1. GeH3Cl (Cmc21, orthorhombic), biaxially strained by +1% in the (001) plane: r2SCAN+D3(BJ) mean atomic volume 16.1 Å³ per atom
2. CoNi4Fe3 (I4/mmm): MACE-MPA-0 (machine-learned potential) mean atomic volume 11.3 Å³ per atom
3. CdSn3O4 (I4mm, tetragonal), pressurized to 4 GPa: r2SCAN+D3(BJ) mean atomic volume 15.3 Å³ per atom
4. CoPt (R-3m, rhombohedral), pressurized to 9 GPa: MACE-MPA-0 (machine-learned potential) mean atomic volume 13.2 Å³ per atom [experiment: CoPt (P4/mmm) at ambient pressure: volume = 13.34 Å³/atom (diffraction)]
5. Pt5Cu (P-62m, hexagonal): MEAM (force field) mean atomic volume 14.7 Å³ per atom
6. LiCu2F4 (Fd-3m, cubic): DFT (PBEsol) mean atomic volume 11.2 Å³ per atom
7. HgO (P3221): r2SCAN+rVV10 mean atomic volume 16.1 Å³ per atom [experiment: HgO (Imm2): volume = 16.13 Å³/atom (diffraction)]
8. CaBiSe2F (P4/nmm): HSE06 hybrid DFT mean atomic volume 23.9 Å³ per atom
9. Ti2Hf2O7 (C2/m, monoclinic): r2SCAN meta-GGA mean atomic volume 13.9 Å³ per atom
10. CsNaMnH6 (F-43m): DFT (PBEsol) mean atomic volume 15.8 Å³ per atom
11. PbZrO3 (R-3, rhombohedral): HSE06 hybrid DFT (remark: doubtful: it relaxed to a cell whose proportions differ from the given one's by over 8%) mean atomic volume 19.0 Å³ per atom [experiment: PbZrO3 (Pbam): volume = 14.25 Å³/atom (300 K, diffraction)]
12. NiAg4Al5 (P3m1, trigonal), biaxially strained by -2% in the (0001) plane: PET-OMat-S (machine-learned potential) mean atomic volume 15.7 Å³ per atom
13. PuCo2 (Fd-3m, cubic): r2SCAN meta-GGA (remark: doubtful: the cell isn't fully relaxed) mean atomic volume 14.6 Å³ per atom [experiment: volume = 14.55 Å³/atom (diffraction)]
14. Ni2Cu2In5Bi (P3m1, trigonal): SevenNet-l3i5 (machine-learned potential) mean atomic volume 19.9 Å³ per atom
15. Ni2Ge (P-62m, hexagonal): MACE-MPA-0 (machine-learned potential) mean atomic volume 11.9 Å³ per atom
16. AuCu2Al (P4/mmm, tetragonal): DFT (PBEsol) mean atomic volume 13.5 Å³ per atom